First-principles data

At the HSE06+D3(BJ) level, Sn3PtS6Se2 (P3m1) (-1.2% uniaxial deformation along [11-20]) shows a calculated band gap of 1.0 eV.
At the HSE06 level, ordered Mg0.5Hg0.5S (R-3m) (at 2 gigapascals) shows a calculated band gap of 2.4 eV.
According to r²SCAN, Ag3TiF7 (R3m) (-2% uniaxial deformation along [11-20]) has a calculated band gap of 2.0 eV.
At the GGA-PBEsol level, Ta2MoIr (Fm-3m) shows a calculated band gap of 0.0 eV.
At the HSE06 level, MgIn2P2 (R-3m) shows a calculated band gap of 0.0 eV.
At the HSE12s level, RuPt3 (Pmmm) shows a calculated band gap of 0.0 eV.
In the lab, unstrained SnSe2 (P-3m1) shows a band gap of 1.21 eV (300 K, piezoreflectance). At the HSE06+D3(BJ) level, 1T-SnSe2 (P-3m1) (under biaxial strain of -1.5% in the (0001) plane) shows a calculated band gap of 1.2 eV.
At the HSEsol level, Li2AuAs (P63/mmc) shows a calculated band gap of 0.0 eV.
At the r²SCAN level, PbSn2Te2Se (C2) (remark: doubtful: the cells may differ in a second way, such as a distortion that only some of them made, so their differences needn't come from the stated change) shows a calculated band gap of 0.3 eV.
At the HSE06 level, Sc3ZrCu2 (P4/mmm) (under biaxial strain of -2.4% in the (001) plane) shows a calculated band gap of 0.0 eV.
According to HISS, Li4CuNCl2 (Immm) has a calculated band gap of 2.9 eV.
At the HSE06 level, monoclinic AlNbO4 shows a calculated band gap of 5.1 eV.
At the rev-vdW-DF2 level, Ti4W (I4/m) shows a calculated band gap of 0.0 eV.
According to DD-r2SCANH, CsBrF2 (Pnnm) (at 2 gigapascals) has a calculated band gap of 7.6 eV.
At the DD-r2SCANH level, ordered IrBiSe0.5S0.5 (P2_1) shows a calculated band gap of 1.1 eV.
According to HISS, ordered Ta0.5Nb0.5Bi (Pmm2) ((010) biaxial strain, ε∥ = +2%, ε⊥ = 0) has a calculated band gap of 0.0 eV.